* Gd2O3 in P6/mmm: GGA-PBEsol largest atomic spin magnetic moment 6.784 μ_B, relative energy E_rel (reference: P-3m1 structure) 192.9 meV per atom
* EuSb2S4 in Pnma: PBE+U largest atomic spin magnetic moment 6.720 μ_B
* GdLiO2 in I41/amd: GGA-PBEsol largest atomic spin magnetic moment 6.770 μ_B
* TlCu2Se2O10 in C2/m, -1.5% (001) biaxial strain: GGA-PBEsol (remark: doubtful) largest atomic spin magnetic moment 0.314 μ_B, E_strain -6.836 meV per atom, average of the two in-plane principal stresses (tension taken as positive) -0.710 GPa
* CuPb2TeO6 in I4/m: DFT-LDA largest atomic spin magnetic moment 0.000 μ_B
* Pd13Mn4La6 in Im-3m: GGA-PBE largest atomic spin magnetic moment 3.950 μ_B
* CoPO4 in P3121: HSE03 largest atomic spin magnetic moment 3.008 μ_B; vs observed: CoPO4 (Pnma): ordered moment 3.1 μB (for Co, neutron powder diffraction)
* MnScCsF6 in Imma: PBE+U largest atomic spin magnetic moment 4.670 μ_B